When Cs$_{2}$Na$_{2}$TiTe$_{4}$ (space group C222) is calculated with r2SCANh, the calculated E$_{g}$ (direct) is 2.290 eV.

When Mg$_{2}$CdZn$_{3}$O$_{6}$ (space group P3m1) is calculated with HSE06, the calculated E$_{g}$ (direct) is 2.997 eV.

When Pb$_{6}$Se$_{5}$Te (space group C2/m) is calculated with HSE06, the calculated E$_{g}$ (direct) is 0.855 eV.

When GaAl3N4 (space group R3m) (-1% biaxial strain in the (0001) plane) is calculated with RS-DDH, the calculated E$_{g}$ (direct) is 5.042 eV. In experiments on Al0.75Ga0.25N (alloy, wurtzite, P63mc), the band gap is 5.25 eV (film, 300 K, deep-UV photoluminescence).

We ran HISS on SiGe$_{4}$ (space group R3m) and found that its calculated E$_{g}$ (direct) is 1.391 eV. Measurements on Si0.2Ge0.8 (hexagonal (lonsdaleite, 2H) random alloy, P63/mmc) find a band gap of 0.57 eV (nanostructure, 4 K, photoluminescence).

We ran HSE06 on CaCd2ZnSe4 (space group R3m) and found that its calculated E$_{g}$ (direct) is 1.777 eV.

When InTaO$_{4}$ (space group Cmmm) (uniaxial [100] strain of -1%) is calculated with DD-RSH-CAM, the calculated E$_{g}$ (direct) is 5.099 eV.

We ran MVS on In$_{2}$Al$_{2}$PSb$_{3}$ (space group R3m) ((0001) in-plane biaxial strain of -3%) and found that its calculated E$_{g}$ (direct) is 0.391 eV.

When alpha-AgGaO2 (space group R-3m) is calculated with HSE06, the calculated E$_{g}$ (direct) is 3.448 eV. In experiments on AgGaO2 (Pna21), the band gap is 2.2 eV (powder).

When Sn$_{5}$MgS$_{4}$Te$_{2}$ (space group P3m1) is calculated with PBEsol (remark: doubtful: the gap is so narrow that the bands may be crossed or inverted), the calculated E$_{g}$ (direct) is 0.656 eV.

We ran HSE06 on Ca$_{2}$AuP (space group R3m) (with the lattice vectors of Ba$_{2}$AuP) and found that its calculated E$_{g}$ (direct) is 1.878 eV.

We ran CAM-B3LYP on VRhGe (space group F-43m) (remark: doubtful: the k-points may have missed a band edge, or a crossing of bands) and found that its calculated E$_{g}$ (direct) is 4.231 eV.

When Cu2MgGeTe4 (space group I-42m) is calculated with LMBJ, the calculated E$_{g}$ (direct) is 0.538 eV.

When β-Ga2O3 (space group C2/m) (+1.5% biaxial strain in the (010) plane) is calculated with PBEsol, the calculated E$_{g}$ (direct) is 2.106 eV. Experiment gives unstrained Ga2O3 (β, C2/m) a smallest direct gap of 4.9 eV (ARPES).

When CdGeP$_{2}$ (space group P$\bar{4}$m2) is calculated with HISS+SOC, the calculated E$_{g}$ (direct) is 0.780 eV. Measurements on CdGeP2 (I-42d) find a band gap of 1.8 eV.

We ran HSE06 on CaS$_{2}$ (space group C2/c) and found that its calculated E$_{g}$ (direct) is 2.322 eV, its G$_{VRH}$ is 24.81 GPa, its Young's modulus (Voigt–Reuss–Hill average) is 63.53 GPa, its Poisson's ratio (Hill) is 0.281, its polycrystalline longitudinal sound velocity is 5.622 km s⁻¹ and its polycrystalline transverse sound velocity is 3.105 km s⁻¹.

We ran HSE06 on Sr3CaSe8 (space group P2) (+1.6% uniaxial strain along [001]) and found that its calculated E$_{g}$ (direct) is 1.450 eV, its energy difference ΔE with respect to the unstrained lattice is 0.671 meV atom⁻¹ and its uniaxial normal stress (compression negative) is 0.462 GPa.

We ran GLLB-SC on SiSn (space group Pnnm) and found that its calculated E$_{g}$ (direct) is 0.474 eV.

When BeCd5Te6 (space group R3) is calculated with PBEsol, the calculated E$_{g}$ (direct) is 0.985 eV.

When BeZn2CdTe4 (space group P-42m) is calculated with r²SCAN, the calculated E$_{g}$ (direct) is 1.858 eV.

We ran HISS on CdZnGe$_{2}$Sb$_{4}$ (space group I$\bar{4}$) and found that its calculated E$_{g}$ (direct) is 0.638 eV and its hole effective mass (harmonic mean over directions) is 0.088 mₑ.

When Cd2GeSiN4 (space group I-4) is calculated with DD-RSH-CAM, the calculated E$_{g}$ (direct) is 3.318 eV.

When ceria (CeO$_{2}$) (under +3% shear between [001] and [110]) is calculated with HSE06, the calculated E$_{g}$ (direct) is 3.649 eV. In the lab, unstrained CeO2 (cubic fluorite, Fm-3m) shows a smallest direct gap of 3.27 eV (powder, UV-vis absorption).

We ran HSE06 on MgAs$_{2}$O$_{6}$ (space group C2/m) (with the lattice vectors of MgV$_{2}$O$_{6}$) and found that its calculated E$_{g}$ (direct) is 4.032 eV.